Co-Ga compound Co5Ga6 (space group Immm)
functional: r2SCAN
net magnetization: 0.00 μB per atom

Ti-Co-Cu-Ga compound Ti2Co3CuGa2 (space group P42/mcm), double counting: fixed, bands: pbesol, kelvin: 600
functional: PBEsol+DMFT at 600 K with a fixed double counting, paramagnetic
DMFT-calculated electronic gap of the paramagnet: 0.0 eV
DMFT quasiparticle mass enhancement m*/mb: 1.82
DMFT electronic specific heat coefficient per formula unit: 41.0 mJ/(mol K²)
largest screened local moment along one axis from paramagnetic DMFT: 0.54 μ_B
largest DMFT instantaneous on-site magnetic moment (z component): 1.60 μ_B

MoSiO5 (space group P21)
functional: r2SCAN+rVV10
E_f: -2.49 eV atom⁻¹

Ni2Rh2O5 (nickel rhodium oxide) (space group Pnma)
functional: r2SCAN+U
net magnetization: 0.00 μB per atom

Cs2NiCoO4 (cesium nickel cobalt oxide) (space group C2)
functional: r2SCAN+U
G-modulus: 19 GPa
elastic modulus: 51 GPa

La3NiO4 (space group R-3m)
functional: r2SCAN
density: 6.82 g cm⁻³
E_compound − E_competing phases: 49 meV/atom
atomization energy per atom: 6.54 eV atom⁻¹
electronic density of states at the Fermi level N(EF): 0.14 per eV per atom

CeHSe (space group I41md)
functional: r2SCAN
E_f: -1.65 eV atom⁻¹

Ca3Y2Sb4 (calcium yttrium antimonide) (space group P21/c)
functional: r2SCAN
volume: 29.9 Å3/atom

VCr2As3 (vanadium chromium arsenide) (space group P63/mcm)
functional: r2SCAN
net magnetization: 0.00 μB per atom

MgC (magnesium carbide) (space group P3)
functional: r2SCAN+rVV10
net magnetization: 0.00 μB per atom

Mo-Ir-Al compound MoIrAl3 (space group P213)
functional: r2SCAN
volume: 15.4 Å3/atom

BiMo2O7 (bismuth molybdenum oxide) (space group P21/m)
functional: r2SCAN+rVV10
volume: 13.6 Å3/atom

CaNb6Ga (space group Cmcm)
functional: r2SCAN
net magnetization: 0.00 μB per atom

La2MoO6 (lanthanum molybdenum oxide) (space group Ccce)
functional: r2SCAN
volume: 15.0 Å3/atom
observed: La2MoO6 (I-42m): volume = 14.85 Å³/atom (diffraction)

K3Ir2O6F3 (space group R-3c)
functional: r2SCAN
net magnetization: 0.00 μB per atom

Sc2CrMoN4 (scandium chromium molybdenum nitride) (space group C2)
functional: r2SCAN
E_f: -1.40 eV atom⁻¹